CsNi4F12 (R3, No. 146) was studied in r2SCAN+U, where its E_f equals -2.14 eV atom⁻¹.
Within r2SCAN, Tl2Sr(SeO4)2 (R-3m, No. 166) is found to have a crystal density of 6.11 g/cc, an E_hull (compound itself excluded from the hull) of -2 meV per atom and an E_coh of 3.94 eV atom⁻¹.
Within r2SCAN+rVV10, Co3FeSe8 (P2/m, No. 10) is found to have an atomic volume of 16.9 Å^3/atom.
HgCrF6 (R-3) was studied in PBE, where its magnetization M equals 0.00 Bohr magnetons per atom.
PtGeI6 (R-3) was studied in r2SCAN with spin-orbit coupling, where its VBM spin splitting (r2SCAN) equals 0.000 meV, its α_R (VBM, r2SCAN) equals 0.00 eV Å, its spin splitting at the bottom of the conduction band with the r2SCAN meta-GGA equals 0.000 meV, its CBM Rashba splitting parameter calculated with r²SCAN equals 0.00 eV Å and its r2SCAN VBM valley splitting equals 0.000 meV.
sodium thiophosphate (P-43m, No. 215) was studied in HSE06, where its calculated electronic band gap equals 4.36 eV. Measurements on Na3PS4 (P-421c) find a band gap of 4.05 eV (powder, UV-vis diffuse reflectance).
Within r2SCAN, ZrSiSb (Pnma, No. 62) is found to have a calculated electronic band gap of 0.00 eV.
Li3AgI4 (Pmn21) was studied in PBE, where its atomic volume equals 34.1 Å^3/atom.